{"compound": "NaTiTeSe", "space_group": "R3m", "system": "external pressure of 8 GPa", "method": "GGA-PBE", "volume [Å³/atom]": 21}
{"compound": "LaSc3B", "space_group": "Pm-3m", "method": "RPBE", "volume [Å³/atom]": 24}
{"compound": "Ru5Rh", "space_group": "Pmm2", "system": "+2% biaxial strain in the (001) plane", "method": "GGA-PBE", "volume [Å³/atom]": 14}
{"compound": "AlScLa2O6", "space_group": "R-3", "system": "+0.8% equibiaxial strain in (0001)", "method": "GGA-PBE", "volume [Å³/atom]": 12}
{"compound": "10H-carborundum", "space_group": "P3m1", "measured": "volume = 10.34 Å³/atom (diffraction)", "method": "GFN1-xTB (tight binding)", "volume [Å³/atom]": 11}
{"compound": "rocksalt indium(II) telluride", "system": "external pressure of 2 GPa", "measured": "InTe (Fm-3m) at ambient pressure: volume = 29.22 Å³/atom (diffraction)", "method": "AM05", "volume [Å³/atom]": 29}
{"compound": "NbTaAsP", "space_group": "Pc", "system": "-0.8% equibiaxial strain in (010)", "method": "MACE-MPA-0 (machine-learned potential)", "volume [Å³/atom]": 16}
{"compound": "HfZr3O8", "space_group": "Amm2", "system": "ε_[100] = -2%, uniaxial", "method": "GGA-PBE", "volume [Å³/atom]": 11}
{"compound": "FeCrB8", "space_group": "P2/m", "system": "ε_[100] = -1.5%, uniaxial", "method": "MACE-MPA-0 (machine-learned potential)", "volume [Å³/atom]": 7}
{"compound": "TlBiMo2O6", "space_group": "Pmm2", "method": "PET-OMat-S (machine-learned potential)", "volume [Å³/atom]": 14}
{"compound": "nickel disilicide (NiSi2)", "space_group": "I4/mmm", "measured": "NiSi2 (Fm-3m): volume = 13.17 Å³/atom (diffraction)", "method": "GGA-PBEsol", "volume [Å³/atom]": 12}
{"compound": "NbTaN2", "space_group": "P3m1", "method": "SevenNet-0 (machine-learned potential)", "volume [Å³/atom]": 13}
{"compound": "CdI2-type ferrous bromide", "measured": "volume = 25.63 Å³/atom (293 K, diffraction)", "method": "rev-vdW-DF2", "volume [Å³/atom]": 24}
{"compound": "rocksalt zinc(II) oxide", "space_group": "Fm-3m", "measured": "ZnO (P63mc): volume = 11.90 Å³/atom (298 K, diffraction)", "method": "GGA-PBE", "volume [Å³/atom]": 10}
{"compound": "GaAl2BAs4", "space_group": "Cm", "system": "at 2 GPa", "method": "PBE+D3", "volume [Å³/atom]": 20}
{"compound": "Co3Pd3FeMn", "space_group": "P2/m", "system": "+1.5% equibiaxial strain in (010)", "method": "PET-OMat-S (machine-learned potential)", "volume [Å³/atom]": 13}